Computed values

- NbRu3Al2 in No. 65, under uniaxial strain of +2.4% in the [001] direction: DFT-PBEsol computed band gap 0.00 eV
- SiO2 in No. 180, -1.2% equibiaxial strain in (0001): GLLB-SC computed band gap 9.61 eV; vs experiment: unstrained SiO2 (phase not stated): band gap 9.0 eV (300 K)
- BC2N in No. 17: PBE0 computed band gap 4.10 eV; vs experiment: BC2N (phase not stated): band gap 2.0 eV
- rock-salt CdTe in Fm-3m: optB88-vdW computed band gap 0.00 eV; vs experiment: CdTe (zincblende, F-43m): band gap 1.4 eV
- Pb3Ta2O8 in No. 5: DFT-HSE06 computed band gap 4.18 eV
- ordered Sn0.5Si0.5C in No. 156, under uniaxial strain of -3% in the [0001] direction: GW (G0W0@PBEsol) computed band gap 1.37 eV
- Pb2ZrSnO6 in No. 99, under uniaxial strain of -3.6% in the [001] direction: HSE06@PBE computed band gap 3.44 eV
- LaScO3 in No. 156: DFT-HSE06 computed band gap 5.09 eV; vs experiment: LaScO3 (Pnma): band gap 6.0 eV (onset of optical conductivity)
- RbKBrI in No. 123, ε_biax = +3.6% in the (001) plane, all other strains zero: DFT-r2SCAN computed band gap 4.36 eV
- AlN in No. 216, under uniaxial strain of +0.75% in the [111] direction: B3PW91 computed band gap 4.93 eV; vs experiment: unstrained AlN (zinc blende, F-43m): band gap 5.34 eV (indirect)
- InAl2P3 in Pmm2, -3.6% biaxial strain in the (010) plane, other dimensions held: HSE06@PBE computed band gap 1.86 eV
- Sc2O3 in R-3: DFT-PBE computed band gap 4.18 eV; vs experiment: Sc2O3 (Ia-3): band gap 5.9 eV (single crystal)
- MgMnTe2 in No. 115, under uniaxial strain of +1.2% in the [001] direction: r2SCANh computed band gap 3.37 eV
- ordered Si0.5Ge0.5 in No. 156, under uniaxial strain of -1.5% in the [1-100] direction: r2SCAN+rVV10 computed band gap 0.50 eV; vs experiment: Si0.5Ge0.5 (alloy, amorphous): optical gap 1.45 eV (film, hydrogenated a-Si,Ge:H, about 50 at.% Ge, glow discharge, Tauc plot)
- Ta2PdCoSi4 in No. 6, P = 3 GPa: DFT-PBEsol computed band gap 0.00 eV
- Sn3N4 in No. 220: WC computed band gap 0.29 eV; vs experiment: Sn3N4 (γ, spinel, Fd-3m): band gap 1.6 eV (direct, approximate)